Calculated properties

CsF in F-43m | PBE+SOC | transverse speed of sound in a polycrystal 0.950 km/s | elastic Debye temperature 97.54 K [observed: CsF (Fm-3m): Debye temperature = 245 K]
AuGaSSe, sheet | DFT (LDA) | density of states within about 0.2 eV of the Fermi level 0.566 states/eV per atom
NbZr<sub>3</sub>O<sub>8</sub> in P-4m2, no. 115, (001) biaxial strain, ε = -2% | DFT-PBEsol (remark: doubtful) | density of states within about 0.4 eV of the Fermi level 0.265 states/eV per atom | energy relative to the unstrained cell 16.87 meV/atom
HfMoCN in P-6, no. 174, at p = 8 GPa | PW91 | density of states within about 0.4 eV of the Fermi level 0.312 states/eV per atom
GeTiO4 in Cmmm | DFT-PBEsol | formation energy -2.46 eV/atom
Ga<sub>5</sub>AlN<sub>6</sub> in P3m1, no. 156, (0001) biaxial strain, ε = -1.5% | DFT-r2SCAN | calculated band gap 2.67 eV
Ge<sub>2</sub>N<sub>2</sub>O in Cmc2<sub>1</sub>, no. 36 | DFT-PBE | volume 14.3 Å³/atom [observed: volume = 13.68 Å³/atom (diffraction)]
CdZnGa<sub>4</sub>O<sub>8</sub> in F-43m, no. 216 | DFT-PBEsol (remark: doubtful) | hole mass (harmonic mean over directions) 1.909 m_e
WC in Fm-3m, -1.5% biaxial strain in the (110) plane | DFT-PBEsol | lowest optical phonon at the zone centre (negative if imaginary) 418.8 cm⁻¹
Pd<sub>2</sub>Au<sub>3</sub>In<sub>2</sub>Sb<sub>3</sub> in P2/m, no. 10 | WC | density of states within about 0.2 eV of the Fermi level 0.405 states/eV per atom
LiHV<sub>2</sub>O<sub>6</sub> in R3, no. 146 | PET-MAD-S 1.6 (machine-learned potential) (remark: without LO-TO splitting) | highest zone-center phonon 1238 cm-1
Al$_{2}$GaInSe$_{6}$ in R3 | MACE-MPA-0 (machine-learned potential) | formation energy -0.59 eV/atom
tin carbide in P6<sub>3</sub>mc, no. 186, +3% biaxial strain in (0001), no Poisson relaxation | SevenNet-0 (machine-learned potential) | energy relative to the unstrained cell 33.75 meV/atom | mean in-plane stress, positive in tension 10.33 GPa
GeSiO<sub>4</sub> in Cmmm, no. 65, uniaxial strain ε = +0.5% along [100] | rigid-ion Morse (force field) | volume 8.9 Å³/atom
Si2GeSn in P-6m2 | GFN1-xTB (tight binding) | volume 24.6 Å³/atom
Ge5Si in P-62m | DFT-PBE | lattice constant a 6.970 Å | lattice constant c 6.634 Å | density 4.655 g/cm³ | mean distance to the nearest neighbour 2.443 Å
KPd2O3 in R-3m, +1% biaxial strain in the (0001) plane | DFT-PBE | calculated smallest direct gap 0.539 eV
BaCu<sub>2</sub>As<sub>2</sub> in I4/mmm, no. 139 | optB88-vdW | volume 21.1 Å³/atom
LaRu3Si2 in P6/mmm, +3% uniaxial strain along [0001] | DFT-PBE | density of states within about 0.2 eV of the Fermi level 0.946 states/eV per atom | energy relative to the unstrained cell 7.355 meV/atom | uniaxial stress, positive in tension 4.900 GPa
InGa<sub>3</sub>S<sub>4</sub> in P3m1, no. 156, +2% biaxial strain in (0001), no Poisson relaxation | vdW-DF-cx | hole mass (harmonic mean over directions) 0.417 m_e
smithsonite (zinc carbonate), (0001) biaxial strain, ε = +2.25% | DFT-PBEsol | electron effective mass 0.64 m_e
HfTaNb<sub>2</sub>N<sub>4</sub> in P2/m, no. 10, at p = 10 GPa | DFT-r2SCAN | longest distance from Hf to its first shell of neighbours 2.179 Å | change in volume -2.947 %
rock-salt ZnO in Fm-3m, -1% biaxial strain in the (001) plane | DFT (LDA) | calculated band gap 1.08 eV [observed: unstrained ZnO (phase not stated): band gap = 3.37 eV (intrinsic ZnO)]
Hf<sub>2</sub>SnPtS<sub>8</sub> in P2/m, no. 10, uniaxial strain ε = -0.8% along [100] | PBE+D3(BJ) | volume 20.9 Å³/atom